Computed values

| formula | symmetry | functional | result |
|---|---|---|---|
| Ba2P2S6 | P21/c | an estimate of Ce³⁺'s light (r²SCAN+U ΔSCF and a learned potential's force constants, scaled to measurement) | estimated energy of Ce³⁺'s 5d-4f emission 3.23 eV |
| lanthanum copper antimonide La4Cu3Sb8 | #121 | r²SCAN+rVV10 | shear modulus 35 GPa; Young's modulus 90 GPa |